Simulation summary

At the MS2 level, CSi<sub>5</sub> (space group C222) (remark: doubtful: it includes the strain energy of another functional's geometry) shows an E<sub>form</sub> of 0.2 eV atom⁻¹.
According to PBEsol, MgHg<sub>2</sub>ZnTe<sub>4</sub> (space group P-4m2) has an electron band mass of 0.04 m0.
At the HSEsol level, ordered GeTe<sub>0.5</sub>S<sub>1.5</sub> (space group C2) shows a strong-absorption onset (α = 10 μm⁻¹) of 3.090 eV, a reflectivity R(λ = 589 nm) of 21.18 %, an index of refraction n for 589 nm light of 2.705, an extinction coefficient k at 589 nm of 0.000, an index of refraction n for 193 nm light of 2.030 and an extinction coefficient k at 193 nm of 1.865.
According to MS-PBEl, MoCl3 (space group Pm-3m) (at 1.5 GPa) has a mean atomic volume of 27 Å³ per atom. Experimentally, MoCl3 (C2/c) at ambient pressure has a volume of 22.32 Å³/atom (diffraction).